Calculated properties

We ran DFT (r2SCAN) on tetragonal Mn$_{5}$V$_{7}$C$_{4}$ in P4/mmm, No. 123 and found that its site magnetic moment (max.) is 2.63 μB.
When trigonal Cr$_{2}$Si in P$\bar{3}$m1, No. 164 is calculated with DFT (r2SCAN) (remark: the magnetic order is undecided), the site magnetic moment (max.) is 1.83 μB, the saturation magnetisation μ_0M_s is 0.65 T and the spin polarization ratio at the Fermi energy (absolute value) is 100 %.
When NiAs-type NiS is calculated with DFT (r2SCAN), the site magnetic moment (max.) is 1.21 μB, the saturation magnetisation μ_0M_s is 0.00 T and the min(E$_{non}$-FM) − E$_{FM}$ is -271 meV per magnetic atom. Experimentally, it has an ordered moment of 1.45 μB (powder, for Ni, 4.2 K, neutron diffraction).
When monoclinic RuCo$_{5}$La$_{4}$ in C2, No. 5 is calculated with DFT (r2SCAN), the site magnetic moment (max.) is 1.70 μB, the saturation magnetisation μ_0M_s is 0.00 T, the spin polarization ratio at the Fermi energy (absolute value) is 0.00 % and the min(E$_{non}$-FM) − E$_{FM}$ is -38 meV per magnetic atom.
When CaMo in P4/nmm is calculated with DFT (r2SCAN), the site magnetic moment (max.) is 0.19 μB, the saturation magnetisation μ_0M_s is 0.01 T and the spin polarization ratio at the Fermi energy (absolute value) is 5 %.
When Mn4O5(OH)3 in P1 is calculated with r2SCAN+U, the site magnetic moment (max.) is 3.42 μB, the saturation magnetisation μ_0M_s is 1.37 T and the min(E$_{non}$-FM) − E$_{FM}$ is 21 meV per magnetic atom.
When MnAlZrO5 in Cmc21 is calculated with hybrid DFT (HSE06), the site magnetic moment (max.) is 3.21 μB, the saturation magnetisation μ_0M_s is 0.00 T and the min(E$_{non}$-FM) − E$_{FM}$ is -9 meV per magnetic atom.
We ran r2SCAN+rVV10 on monoclinic Cr$_{2}$Y$_{2}$S$_{5}$ in P2$_{1}$/c, No. 14 and found that its site magnetic moment (max.) is 3.42 μB, its saturation magnetisation μ_0M_s is 0.00 T and its min(E$_{non}$-FM) − E$_{FM}$ is -25 meV per magnetic atom.
When Pr2Co2O7 in Fd-3m is calculated with r2SCAN+U (remark: 4f moments left out), the site magnetic moment (max.) is 1.32 μB, the saturation magnetisation μ_0M_s is 0.00 T and the min(E$_{non}$-FM) − E$_{FM}$ is -16 meV per magnetic atom.
When rhombohedral SnGa$_{3}$Rh$_{6}$Mn$_{2}$Zr$_{2}$ in R3m, No. 160 is calculated with DFT (r2SCAN), the site magnetic moment (max.) is 3.92 μB, the saturation magnetisation μ_0M_s is 0.00 T, the spin polarization ratio at the Fermi energy (absolute value) is 17 % and the min(E$_{non}$-FM) − E$_{FM}$ is -108 meV per magnetic atom.
We ran r2SCAN+rVV10 on SnIr2O6 in Pmma (remark: the magnetic order is undecided) and found that its site magnetic moment (max.) is 0.11 μB, its saturation magnetisation μ_0M_s is 0.00 T, its spin polarization ratio at the Fermi energy (absolute value) is 1 % and its min(E$_{non}$-FM) − E$_{FM}$ is 0.0 meV per magnetic atom.
We ran r2SCAN+rVV10 on monoclinic AgCl$_{2}$ in C2/m, No. 12 and found that its site magnetic moment (max.) is 0.35 μB, its saturation magnetisation μ_0M_s is 0.00 T and its min(E$_{non}$-FM) − E$_{FM}$ is -25.5 meV per magnetic atom.